CaMg<sub>2</sub>Bi<sub>2</sub> in P-3m1, -4.5% axial strain in the [11-20] direction
functional: WC
total energy per atom referenced to zero strain: 11.72 meV per atom
uniaxial stress σ (positive in tension): -2.765 GPa

MgHfInC in P-6m2
functional: r²SCAN
ΔH<sub>f</sub>: -0.42 eV atom⁻¹

TiSnS<sub>2</sub>Se<sub>2</sub>, two-dimensional crystal, in the HfSnS<sub>2</sub>Se<sub>2</sub> lattice
functional: r²SCAN
remark: doubtful: the gap is so narrow that the bands may be crossed or inverted
calculated band gap: 0.12 eV

hcp Ni in P63/mmc
functional: GGA-PBE
volumetric mass density: 8.939 g/cm^3
average distance from each atom to its closest neighbor: 2.482 Å
unit cell dimension a: 2.482 Å
c-axis length: 4.088 Å
minimum distance from Ni to any other atom: 2.482 Å
experiment: a = 2.5, c = 4.09 Å (α, hcp); Ni (Fm-3m): density 8.902 g/cm³ (99.95% pure)

RbKAl<sub>2</sub>Cl<sub>8</sub> in Cmmm
functional: GGA-PBEsol
volumetric mass density: 2.472 g/cm^3
average distance from each atom to its closest neighbor: 2.507 Å
unit cell dimension a: 9.024 Å
lattice parameter b: 9.025 Å
c-axis length: 7.624 Å
d<sub>avg</sub> (Cl site to first-shell neighbours): 2.323 Å

matlockite-type BaFCl in P4/nmm, +0.5% uniaxial strain along [110]
functional: HSE06@PBE
calculated direct band gap: 6.877 eV

PbSiN<sub>2</sub> in P3m1
functional: PBE+rVV10L
hole effective mass (harmonic mean over directions): 0.433 m_0

Sr<sub>3</sub>Ti<sub>2</sub>SnO<sub>9</sub> in P4/mmm, ε = -2.4% along [001], all other strain components zero
functional: GGA-PBEsol
average distance from each atom to its closest neighbor: 2.096 Å
min. O–1NN distance: 1.877 Å
distance from oxygen to the furthest atom in its first coordination sphere: 2.012 Å

GaSe in C2/m
functional: GW (G0W0@PBE)
calculated band gap: 1.59 eV
experiment: GaSe (P-6m2): band gap 1.91 eV (spectroscopic ellipsometry)

TiS<sub>2</sub> in P4<sub>2</sub>/nmc
functional: LDA
V/N: 17.1 Å³/atom
experiment: TiS2 (C2/m): volume 39.12 Å³/atom (diffraction)

YHfC<sub>4</sub> in Pmmm, (001) biaxial strain, ε = +1%
functional: PET-OMat-S (machine-learned potential)
total energy per atom referenced to zero strain: 3.550 meV per atom
avg. in-plane stress (+ = tension): 5.366 GPa

ordered AlP<sub>0.6</sub>As<sub>0.4</sub> in R3m
functional: PBEsol+D3(BJ)
hole effective mass (harmonic mean over directions): 0.303 m_0

MgSnN2 in R3m
functional: GGA-PBEsol
Voigt–Reuss–Hill shear modulus: 55.68 GPa
Hill Young's modulus E<sub>H</sub>: 145.0 GPa
C11: 228.5 GPa
C12: 86.69 GPa
C13: 60.33 GPa
C33: 230.7 GPa

zinc-blende InAs
functional: GFN1-xTB (tight binding)
V/N: 28.2 Å³/atom
experiment: volume 27.79 Å³/atom (diffraction)

Zr<sub>4</sub>CdSnC<sub>2</sub> in P-6m2
functional: GGA-PBE
near-Fermi-level density of states (DOS, window half-width ≈ 0.2 eV): 0.472 states/eV per atom

MoGeSi in P4/mmm, +0.75% biaxial strain in the (001) plane
functional: GGA-PBE
V/N: 14.6 Å³/atom

TaNbO5 in C2/m, -2.4% uniaxial strain along [010]
functional: SevenNet-l3i5+D3(BJ) (machine-learned potential)
V/N: 13.9 Å³/atom

SnGe in P63mc
functional: LDA
V/N: 27.7 Å³/atom

GeTiO<sub>3</sub> in P4mm
functional: GGA-PBEsol
calculated direct band gap: 2.661 eV

InAlN2 in P3m1
functional: r²SCAN
unit cell dimension a: 3.318 Å
c-axis length: 16.29 Å
volumetric mass density: 5.446 g/cm^3
average distance from each atom to its closest neighbor: 1.976 Å

FeSe, two-dimensional crystal, in-plane ε<sub>xx</sub> = ε<sub>yy</sub> = +3%
functional: GGA-PBE
remark: doubtful
min. optical phonon freq. at Γ (imag. as negative): 147.0 cm^-1

MoPb2 in P6222
functional: r²SCAN
min. optical phonon freq. at Γ (imag. as negative): 46.86 cm^-1

LiPbN in P4<sub>2</sub>/mmc
functional: GGA-PBE
V/N: 17.6 Å³/atom

W<sub>2</sub>Mo<sub>2</sub>SSe<sub>7</sub> in P3m1
functional: PBE+D3(BJ)
calculated direct band gap: 0.833 eV